First-principles data

InAlAsSb (P3m1), Pb substituting for In, 1 in 9
functional: GGA-PBEsol
lattice constant a: 4.340 Å
lattice constant c: 7.093 Å
mean distance from the doped site to its 4 nearest neighbours: 2.821 Å
change in volume per atom: 1.075 %

TaWMo2 (Fm-3m), hafnium-on-molybdenum substitution, 1 in 16
functional: GGA-PBEsol
lattice constant a: 6.353 Å
mean distance from the doped site to its 8 nearest neighbours: 2.799 Å
change in volume per atom: 0.785 %

HgCdS2 (P63mc)
functional: GGA-PBEsol
lattice constant a: 4.148 Å
lattice constant c: 13.51 Å

NbCo2 (Fd-3m), tantalum-on-niobium substitution, 1 in 8
functional: GGA-PBEsol
lattice constant a: 6.638 Å
mean distance from the doped site to its 16 nearest neighbours: 2.781 Å
change in volume per atom: -0.011 %

boron phosphide (BP) (I-4m2), sulfur-on-phosphorus substitution, under +1.6% of biaxial strain in the (001) plane, 1 in 16
functional: GGA-PBE
lattice constant a: 3.266 Å
lattice constant c: 4.484 Å
mean distance from the doped site to its 4 nearest neighbours: 2.011 Å
change in volume per atom: -0.779 %

CdZn5O6 (P3m1), magnesium-on-zinc substitution (site 3 of 5), 20% Mg
functional: LDA
lattice constant a: 3.232 Å
lattice constant c: 15.87 Å
mean distance from the doped site to its 4 nearest neighbours: 1.953 Å
change in volume per atom: 0.247 %

Al3P2As (C222), gallium-on-aluminum substitution (next to 1 As and 3 P), 1 in 12
functional: GGA-PBEsol
lattice constant a: 5.541 Å
lattice constant b: 16.59 Å
lattice constant c: 5.541 Å
mean distance from the doped site to its 4 nearest neighbours: 2.391 Å
change in volume per atom: -0.119 %

cubic lutetium dihydride, yttrium-on-lutetium substitution, 1 in 8
functional: r²SCAN
lattice constant a: 5.019 Å
mean distance from the doped site to its 8 nearest neighbours: 2.221 Å
change in volume per atom: 1.608 %

cubic palladium diselenide
functional: GGA-PBE
lattice constant a: 6.268 Å
density: 7.129 g/cm³
mean distance to the nearest neighbour: 2.502 Å
shortest distance between two atoms: 2.439 Å
experimental value: PdSe2 (distorted pyrite-type orthorhombic, Pbca): density = 6.77 g/cm³

Zn4ZrSb2As2 (P4/mmm), bismuth-on-zirconium substitution, 1 in 4
functional: GGA-PBEsol
lattice constant a: 4.008 Å
lattice constant c: 12.49 Å
mean distance from the doped site to its 6 nearest neighbours: 3.035 Å
change in volume per atom: 2.329 %

InGaSe2 (P3m1)
functional: r2SCAN+D3(BJ)
lattice constant a: 3.880 Å
lattice constant c: 16.50 Å

Hf2ZrSnS8 (P2/m)
functional: PBE+D3(BJ)
lattice constant a: 6.302 Å
lattice constant b: 3.621 Å
lattice constant c: 11.54 Å

CuZr2 (I4/mmm)
functional: GGA-PBEsol
lattice constant a: 3.185 Å
lattice constant c: 11.04 Å
density: 7.292 g/cm³
mean distance to the nearest neighbour: 2.820 Å
shortest distance between two atoms: 2.820 Å
experimental value: a = 3.22, c = 11.183 Å (X-ray powder diffraction)

Mg2SSe (R3m)
functional: LDA
lattice constant a: 4.055 Å
lattice constant c: 19.90 Å
density: 2.805 g/cm³
mean distance to the nearest neighbour: 2.456 Å
shortest distance between two atoms: 2.426 Å

stannite CZTSe, indium-on-tin substitution, 1 in 4
functional: GGA-PBEsol
lattice constant a: 5.650 Å
lattice constant c: 11.36 Å
mean distance from the doped site to its 4 nearest neighbours: 2.590 Å
change in volume per atom: -0.248 %

CoPt2Cu (Pmmm), palladium-on-platinum substitution, 25% Pd
functional: GGA-PBEsol
lattice constant a: 2.704 Å
lattice constant b: 3.573 Å
lattice constant c: 5.408 Å
mean distance from the doped site to its 12 nearest neighbours: 2.648 Å
change in volume per atom: -0.495 %